First-principles data

G0W0@r2SCAN predicts that Ra3SrTi4O12 (space group #107) has a computed fundamental band gap from G₀W₀ of 3.58 eV.

DFT (r2SCAN) predicts that Ir7VN16 (space group #1) (remark: the magnetic order is undecided) has a magnetic moment per atom of 0.05 μ_B/atom.

DFT (r2SCAN) predicts that SrZnO2 (space group Pnma) has a mean atomic volume of 13.8 A^3/atom. As measured, it has a volume of 13.90 Å³/atom (diffraction).

r2SCAN+rVV10 predicts that Na2CaSi4 (space group #166) has a magnetic moment per atom of 0.00 μ_B/atom.

DFT (r2SCAN) predicts that the NiCrO4(111) surface (space group #63) has a surface energy per unit area of 0.79 J/m^2.

r2SCAN+rVV10 predicts that CdTe2 (space group #205) has a shear modulus G of 18 GPa and a Young's modulus of 47 GPa.

r2SCAN+rVV10 predicts that AuIrSe4 (space group #10) has a ρ_calc of 9.05 g cm⁻³, an E_compound − E_competing phases of -37 meV per atom and a cohesive energy per atom of 3.96 eV atom⁻¹.

DFT (r2SCAN) predicts that the CoNiSi4(112) surface (space group #123) (NM calculation) has a work function Φ of 5.04 eV.

DFT (r2SCAN) gives Ti(SeO3)2 (space group #147) (NM calculation) a computed E_g of 2.59 eV.

r2SCAN+rVV10 predicts that MgHg2Se3 (space group #44) has a ρ_calc of 6.56 g cm⁻³, an E_compound − E_competing phases of 36 meV per atom and a cohesive energy per atom of 2.52 eV atom⁻¹.

hybrid DFT (HSE06) gives Mg2ScSbO6 (space group #146) a computed direct band gap of 5.79 eV and a computed band gap in the presence of spin-orbit coupling of 5.71 eV.

DFT (r2SCAN) gives HgPb3 (space group #123) a mean atomic volume of 29.4 A^3/atom.

DFT (r2SCAN) gives Fe6Co (space group #166) a formation energy of -0.07 eV atom⁻¹.

the study of a defect (r2SCAN, against HSE06's band edges) gives Ca at an interstitial site in GeSi3O8 (space group #154) a defect formation energy at mid-gap under the most favorable growth conditions of 2.17 eV and a formation energy of the interstitial with the Fermi level at midgap, referenced to the pure element of -2.52 eV.

DFT (r2SCAN) predicts that the (110) surface of KCr4O8 (space group I4/m) has a work function Φ of 4.14 eV.

RPBE gives the ZrNiZn4(10-11) surface (space group #160) an oxygen adsorption energy calculated with the RPBE functional of -0.55 eV, an energy of adsorption of CO (GGA-RPBE) of -1.10 eV and a RPBE adsorption energy of O relative to that of CO of 0.55 eV.

DFT (r2SCAN) gives Hf2CoCuSn2 (space group #115) a magnetic moment per atom of 0.00 μ_B/atom.

hybrid DFT (HSE06) predicts that layered perovskite K2ZnF4 has a computed E_g of 6.84 eV.

r2SCAN+U+rVV10 gives the tetragonal spinel CoMn2O4(001) surface (remark: may be polar) a surface energy per unit area of 1.44 J/m^2.

r2SCAN+rVV10 gives BaSc2F8 (space group #5) a formation energy of -4.28 eV atom⁻¹.

DFT (r2SCAN) gives pyrochlore Pt2In2O7 a ρ_calc of 9.74 g cm⁻³, an E_compound − E_competing phases of -113 meV per atom and a cohesive energy per atom of 4.57 eV atom⁻¹.

DFT (r2SCAN) gives CuIn7Ga8Al16O48 (space group #5) a ρ_calc of 4.75 g cm⁻³, an E_compound − E_competing phases of 121 meV per atom and a cohesive energy per atom of 5.45 eV atom⁻¹.

r2SCAN+rVV10 predicts that ScPt2Si (space group #63) has a ρ_calc of 12.21 g cm⁻³, an E_compound − E_competing phases of -5 meV per atom, a cohesive energy per atom of 6.50 eV atom⁻¹ and a DOS at the Fermi level of 0.24 per eV per atom.

r2SCAN+rVV10 gives CsNa5Bi2 (space group #71) a formation energy of -0.46 eV atom⁻¹.